First-principles data

(010)-oriented Ta2Rh3 surface in Fdd2, thickness t = 9.8 Å | DFT (r2SCAN) | mean nearest-neighbour distance 2.525 Å | film thickness (nucleus to nucleus) 8.878 Å | smallest interatomic separation 2.399 Å
CdHg4SeTe4 in Imm2, (010) surface, 6.8 Å film | DFT (LDA) | CBM depth below vacuum 4.52 eV
InAl4P4As in R3m | DFT-PBEsol | elastic modulus C13 43.35 GPa | elastic modulus C33 152.5 GPa | elastic modulus C44 36.07 GPa | isotropic Poisson ratio (VRH) 0.279 | empirical-model Hv 6.210 GPa | longitudinal sound velocity v_l (polycrystalline) 6.470 km s⁻¹
(311)-oriented L12 MgPt3 surface, thickness t = 10.6 Å | DFT-PBEsol | surface energy 2.11 J/m2
Mo4WAl in C2/m | hybrid DFT (HSE06) | V/N 15.3 Å³ per atom
Ba3SrTa2O9 in P-3m1 | DFT (r2SCAN) (remark: doubtful: two programs disagree under PBEsol) | c-axis length 7.586 Å; vs lab value: a = 5.95, c = 7.47 Å (powder)
Sr2FeNbO6 in Fm-3m, Zn substituting for Fe, 1 in 4 | TASK (remark: not the ground state; doubtful: the moment doesn't fit the electron count, so bands are partly filled on this k-mesh) | total spin magnetic moment of the cell 14.34 μB | largest single-site spin moment (m_max) 4.108 μB
AgGaSTe in Cc, germanium atom occupying a gallium lattice site, 1 in every 8 substituted | hybrid DFT (HSE06) (remark: doubtful: it includes the strain energy of another functional's geometry) | ΔE_sub 2.01 eV